crystal & symmetry & case & expt. & method & remark & result \\
\hline
Cl$_6$Tl$_2$W & Fm$\bar{3}$m & (110) surface plane, 7.1 Å film & - & DFT-PBEsol & doubtful: it includes the strain energy of another functional's geometry & E$_{surf}$ 0.11 J/m2 \\
Mo$_2$W$_5$ & C2/m & - & - & MS2 & - & mean density of states in a window of roughly ±0.2 eV centred on E$_F$ 0.487 states/eV per atom \\
GeHfO$_4$ & I$\bar{4}$m2 & (100) surface plane, 3.8 Å film & - & DFT-PBEsol & - & E$_{surf}$ 0.86 J/m2 \\
BNa$_3$P$_2$ & P2$_1$/c & - & - & MS2 & doubtful: it includes the strain energy of another functional's geometry & formation energy per atom -0.37 eV per atom \\
InGa2P3 & Cmc21 & (110) surface, 7.7 Å film & - & WC & doubtful: it includes the strain energy of another functional's geometry & E$_{surf}$ 0.68 J/m2 \\
Ir$_6$Ru & C2/m & (100) surface plane, 12.7 Å film & - & DFT-PBEsol & - & mean density of states in a window of roughly ±0.2 eV centred on E$_F$ 1.154 states/eV per atom \\
Pb2ScNbO6 & Amm2 & - & Pb2ScNbO6 (alloy, Pm-3m): band gap 3.2 eV (optical absorption edge) & DFT-PBE & - & calculated largest energy gap near the Fermi level 2.616 eV; calculated gap between the highest occupied and lowest unoccupied levels 2.616 eV \\
O$_2$Si & P6$_3$22 & neutral oxygen vacancy (V$_\text{O}$) (site 1 of 2), 36-atom cell, Si-rich & - & DFT-PBEsol & - & E$_{form}$ 0.85 eV \\
1T-TaS2 & P-3m1 & - & - & DFT (LDA) & - & mean density of states in a window of roughly ±0.4 eV centred on E$_F$ 0.464 states/eV per atom \\
Pd2Zn & Pnma & (010) surface, 8.4 Å film & - & revPBE & doubtful: it includes the strain energy of another functional's geometry & E$_{surf}$ 1.15 J/m2 \\
3C-CSi & F$\bar{4}$3m & (110) surface plane, 7.7 Å film, hydrogen-capped & - & PET-OMAD-S+D3(BJ) (machine-learned potential) & - & excess energy per unit surface area vs. the bulk and free H$_2$ molecules 0.295 J/m2 \\
WC-type MoP & - & (11$\bar{2}$0) surface plane, 8.0 Å film & - & RPBE & - & mean density of states in a window of roughly ±0.2 eV centred on E$_F$ 0.882 states/eV per atom \\
NTi & - & (001) surface plane, 6.4 Å film & NTi (Fm-3m): work function 3.74 eV & DFT-PBE & - & work function 2.93 eV \\
Ge$_4$Si$_2$Ta$_3$ & C222 & - & - & rev-vdW-DF2 & - & formation energy per atom -0.24 eV per atom \\
MgSc3In3HfO12 & C2 & - & - & MACE-MPA-0+D3(BJ) (machine-learned potential) & - & Hill shear modulus 27.03 GPa; E$_{VRH}$ 74.69 GPa; highest phonon frequency at q = 0 for the cell used in the calculation 753.4 cm⁻¹; Poisson's ratio from the Hill-averaged bulk and shear moduli 0.382; polycrystalline longitudinal elastic wave velocity v$_l$ 5.315 km/s; transverse sound velocity v$_t$ of the polycrystalline aggregate 2.326 km/s \\
TaNbW2C4 & P3m1 & Bi substituting for Nb, 1 in 4 & - & DFT-PBE & - & mean density of states in a window of roughly ±0.4 eV centred on E$_F$ 0.359 states/eV per atom \\
BrCaCl$_2$Cs & P4/mmm & - & - & PET-OMat-S+D3(BJ) (machine-learned potential) & - & volume 33.2 A^3/atom \\
GeSi5 & Imm2 & (100) surface, 5.8 Å film, hydrogen-capped & - & DFT-PBE & doubtful: it includes the strain energy of another functional's geometry & excess energy per unit surface area vs. the bulk and free H$_2$ molecules 0.170 J/m2 \\
Al$_2$As$_3$Ga & Imm2 & (010) surface plane, 18.3 Å film & - & DFT (r2SCAN) & - & electron affinity χ 4.12 eV \\
hexagonal close-packed Zn & - & (10$\bar{1}$0) surface plane, 9.0 Å film & - & DFT (LDA) & doubtful & mean density of states in a window of roughly ±0.4 eV centred on E$_F$ 0.300 states/eV per atom \\
Pd$_2$Pt$_3$ & C2/m & (001) surface plane, 13.1 Å film & - & DFT (r2SCAN) & doubtful: it includes the strain energy of another functional's geometry & E$_{surf}$ 1.81 J/m2 \\
B11 AgZr & - & (100) surface plane, 8.6 Å film & - & DFT (LDA) & - & work function 3.75 eV \\
Chevrel-phase BaMo$_6$S$_8$ & - & bismuth on the molybdenum site (Bi$_\text{Mo}$), 8.33% Bi & - & DFT (r2SCAN) & - & lattice constant a 9.512 Å; lattice parameter c 11.99 Å; average nearest-neighbor distance at the 9-coordinate dopant site 2.952 Å; change in cell volume per atom 3.974 % \\
AuIn$_4$ & Ccce & - & - & SevenNet-0 (machine-learned potential) & - & formation energy per atom -0.13 eV per atom \\